First-principles data

orthorhombic Al2In2P3Sb in Cmm2, No. 35, ordered, space group P2 / PW91 / computed band gap 0.43 eV
tetragonal In-Bi compound InBi in P4/nmm, No. 129 / DFT (PBEsol) / a 4.884 Å / c-axis length 4.910 Å / crystallographic density Dx 9.179 g cm⁻³ / mean distance to the closest neighbouring atom 3.113 Å / shortest Bi nearest-neighbor distance 3.113 Å [experimental value: a = 5.005, c = 4.771 Å (anti-PbO type)]
SnZnTe2 in R-3m, at 1 GPa / DFT (PBEsol) / DOS within ~0.2 eV of EF 0.324 states/eV per atom / mean Fermi speed 8.162 10⁵ m/s
monoclinic Mn2SiMoO7 in Cm, No. 8 / DFT (PBEsol) / atomic volume 12.3 Å³/atom
monoclinic BiTl2SbTe4 in C2/m, No. 12 / DFT (PBE) / E_form -0.26 eV atom⁻¹
zinc-blende SiC, under biaxial strain of -1.5% in the (111) plane / DFT (PBE) / atomic volume 10.2 Å³/atom [experimental value: unstrained SiC (F-43m): volume 10.35 Å³/atom (diffraction)]
orthorhombic VHf2NbO8 (vanadium hafnium niobium oxide) in Cmm2, No. 35 / PET-OMat-S (machine-learned potential) / bulk modulus 201 GPa
wurtzite LiCl / DFT (LDA) (remark: without LO-TO splitting) / top zone-centre optical mode 378 cm⁻¹ [experimental value: LiCl (Fm-3m): highest zone-centre phonon 201 cm⁻¹ (film, far-infrared transmission)]
Mg2TiGeO6 in R3, +3.6% biaxial strain in the (0001) plane, other dimensions held / rigid-ion Morse (force field) / energy difference ΔE with respect to the unstrained lattice 36.93 meV atom⁻¹ / avg. in-plane stress (+ = tension) 14.84 GPa
Rb5Cl3Br2 in Immm, -0.5% biaxial strain in the (001) plane / MACE-MPA-0 (machine-learned potential) / energy difference ΔE with respect to the unstrained lattice 0.134 meV atom⁻¹ / avg. in-plane stress (+ = tension) -0.111 GPa
rhombohedral TiVCN in R3m, No. 160, [0001] axis strained uniaxially by -0.5% / DFT (LDA) / DOS within ~0.2 eV of EF 0.402 states/eV per atom / mean Fermi speed 4.499 10⁵ m/s / energy difference ΔE with respect to the unstrained lattice 0.362 meV atom⁻¹ / uniaxial tensile stress (negative in compression) -2.500 GPa
rhombohedral GeCr2SiTe6 in R3, No. 146 / PBEsol0 / total magnetic moment per atom 0.60 μB/atom
rhombohedral CaMg3O8 (calcium magnesium oxide) in R-3, No. 148 / DFT (LDA) / a 6.914 Å / c-axis length 8.533 Å / crystallographic density Dx 3.398 g cm⁻³ / mean distance to the closest neighbouring atom 1.683 Å
In3GaP4 in P-43m / PBE+D3(BJ) / atomic volume 24.2 Å³/atom
hexagonal WReS4 (tungsten rhenium sulfide) in P-6m2, No. 187 / PBE+D3(BJ) / atomic volume 17.1 Å³/atom
Zr3CN2 in C2/m / r2SCAN+D3(BJ) (remark: doubtful: it includes the strain energy of another functional's geometry) / E_form -1.75 eV atom⁻¹
hexagonal La2BiInO6 (lanthanum bismuth indium oxide) in P-6m2, No. 187 / DFT (PBE) / average electron effective mass 0.70 m0
MnFeF4 in Cmmm / DFT (PBEsol) / atomic volume 12.4 Å³/atom
cubic BaCl2 in Fm-3m, No. 225 / TPSS / computed min. direct gap 6.002 eV
Sr2BiNbO6 in Amm2 / AM05 / E_form -2.43 eV atom⁻¹
monoclinic ZrTiSi4 (zirconium titanium silicide) in C2/m, No. 12, under biaxial strain of -1% in the (010) plane / DFT (r2SCAN) / DOS within ~0.4 eV of EF 0.279 states/eV per atom / energy difference ΔE with respect to the unstrained lattice 2.578 meV atom⁻¹ / avg. in-plane stress (+ = tension) -2.560 GPa
orthorhombic TlScZr2O6 (thallium scandium zirconium oxide) in Amm2, No. 38 / DFT (PBE) (remark: doubtful) / hole effective mass (harmonic mean over directions) 1.440 m0
orthorhombic Ag2S (silver sulfide) in Cmce, No. 64 / rev-vdW-DF2 (remark: doubtful: it includes the strain energy of another functional's geometry) / E_form -0.06 eV atom⁻¹ [experimental value: Ag2S (α, orthorhombic, P21/c): formation enthalpy -32.6 kJ/mol (298 K)]
rhombohedral Co4GeSi3 in R3, No. 146, [1-100] axis strained uniaxially by -2% / GFN1-xTB (tight binding) / energy difference ΔE with respect to the unstrained lattice 2.941 meV atom⁻¹ / uniaxial tensile stress (negative in compression) -4.091 GPa
half-Heusler PtMgSb / DFT (PBE) / DOS within ~0.2 eV of EF 0.430 states/eV per atom / mean Fermi speed 7.688 10⁵ m/s / arithmetic mean of the Voigt and Reuss shear moduli 34.54 GPa / Young's modulus E in the Hill approximation 91.72 GPa / elastic constant C11 128.7 GPa / elastic constant C12 68.81 GPa
ZnCdSn2O6 in R3 / DFT (LDA) / atomic volume 11.8 Å³/atom
cubic Sr2PbSnO6 (strontium lead tin oxide) in Fm-3m, No. 225 / MS2 / computed min. direct gap 0.207 eV
monoclinic Pd2TeSeS2 in Pc, No. 7 / DFT (r2SCAN) / atomic volume 23.1 Å³/atom
In3GaN4 in P3m1, -1% biaxial strain in the (0001) plane / CHGNet 0.3.0 (machine-learned potential) / atomic volume 14.8 Å³/atom
Ga in Cmce / MS2 / DOS within ~0.2 eV of EF 0.205 states/eV per atom
tetragonal CdHgS2 (cadmium mercury sulfide) in P-4m2, No. 115, under biaxial strain of -2.25% in the (001) plane, other dimensions fixed / GW (G₀W₀@PBE) / computed band gap 0.79 eV
Cd2SSe in R3m / DFT (r2SCAN) (remark: doubtful: it includes the strain energy of another functional's geometry) / E_form -0.77 eV atom⁻¹